| formula | space group | case | theory | remark | result | lab value |
|---|---|---|---|---|---|---|
| titanium tungsten oxide TiW3O8 | P6_3mc | - | r2SCANh | - | ΔEf -2.30 eV per atom | - |
| sodium tantalum selenide NaTaSe2 | P6_3/mmc | - | HSE | - | calculated energy gap 0.94 eV | - |
| Li16Hf8WMo7O48 | P1 | - | r2SCAN+U | - | elastic shear modulus 76 GPa; Young's modulus E 187 GPa | - |
| Cu2BN | P-3m1 | (0001) surface plane | r²SCAN | - | specific surface energy 0.06 J m-2 | - |
| SbAsTe3 | R3m | temperature: 600, bands: hse06, carriers: holes, doping: 19 | strained cells' levels (r2SCAN, without spin-orbit coupling) | - | hole deformation potential Ξh 3.8 eV | - |
| Bi2O2(TeO3) | C2 | - | r2SCAN+rVV10 | - | lowest zone-center optical phonon frequency -19 cm^-1; highest optical phonon frequency for q → 0 including the nonanalytic term 766 cm^-1 | - |
| Li2MgGa intermetallic | P4/nmm | (112) surface plane | r²SCAN | - | specific surface energy 0.84 J m-2 | - |
| protactinium rhenium germanide PaRe2Ge | Fm-3m | - | GGA-PBEsol | - | net magnetization 0.00 μ_B/atom | - |
| Ba4HfAs4 | P-43n | - | r2SCAN+rVV10 | - | ΔEf -1.37 eV per atom | - |
| lanthanum titanium oxide La2Ti4O11 | P6_3 | - | r²SCAN | - | B0 173 GPa | - |
| CdGa2SiP4 | I-4 | - | r²SCAN | - | atomic volume 20.8 A^3/atom | - |
| calcium magnesium selenide CaMgSe2 | R-3m | temperature: 300 | r2SCAN+rVV10 | - | lattice contribution to the thermal conductivity at 300 K, maximized over direction (Boltzmann equation, r2SCAN functional) 7.47 W/mK; isotopically pure average lattice thermal conductivity at 300 K (r2SCAN, BTE) 6.89 W/mK; four-phonon scattering fraction for heat-carrying modes at 300 K from the Boltzmann transport equation with r2SCAN 11.0 %; mean free path above which phonons carry half of the heat at 300 K (Boltzmann transport, r²SCAN) 16.2 nm; lattice thermal conductivity along the a axis at 300 K from the Boltzmann transport equation with r2SCAN 6.10 W/mK; r2SCAN lattice thermal conductivity κL in the b direction at 300 K from the phonon Boltzmann equation 6.10 W/mK | - |
| titanium tin oxide Ti3SnO8 | Immm | - | B3LYP | - | atomic volume 11.0 A^3/atom | - |
| Au2InGaTe4 | I222 | - | r²SCAN | - | calculated energy gap 0.75 eV | - |
| BS | P-3m1 | carriers: electrons | PBEsol, with HSE06's band energies | - | acoustic phonon contribution to electron resistivity (to the nearest 5%) 45 %; DOS effective mass m*d of electrons with HSE06 band energies 2.68 m₀ | - |
| vanadium phosphide VP2 | C2/m | - | r²SCAN | - | calculated energy gap 0.00 eV | - |
| MgZnGeO4 | Imma | carriers: electrons | PBEsol, with HSE06's band energies | - | best-axis electron mobility from a full-matrix-element calculation 230 cm2/V·s; electron weighted mobility μw (mobility × DOS mass^(3/2)) 36 cm2/V·s; electron momentum relaxation time 38 fs; magnitude of the Seebeck coefficient at an electron concentration of 10¹⁸ cm⁻³ in that model 290 uV/K; acoustic phonon contribution to electron resistivity (to the nearest 5%) 0.00 %; DOS effective mass m*d of electrons with HSE06 band energies 0.30 m₀ | - |
| VTcN | P4/nmm | - | r²SCAN | - | atomic volume 10.6 A^3/atom | - |
| antiperovskite Ca3BiN | Pm-3m | - | HSE | - | calculated energy gap 1.05 eV | - |
| SrB2O4 | Aea2 | - | r²SCAN | - | atomic volume 12.3 A^3/atom | SrB2O4 (Pbcn): volume = 12.26 Å³/atom (293 K, diffraction) |
| Ba2CuTeO6 | I4/mmm | - | r2SCAN+U | - | B0 121 GPa | - |
| Ba2Ni2Cu intermetallic | P-3m1 | spin-orbit: if heavy | linear response in r2SCAN | - | r2SCAN e-ph coupling parameter λ (incl. SOC correction, if any) 0.21 | - |
| K7Th6F31 | R3 | (02-21) surface | r²SCAN | perhaps lowered by a distortion | specific surface energy 0.51 J m-2 | - |
| pyrochlore Lu2Sn2O7 | - | - | HSE | - | calculated smallest direct band-gap energy Eg,dir 4.46 eV; density ρ 8.50 g/cc; energy relative to competing phases -21 meV/atom | - |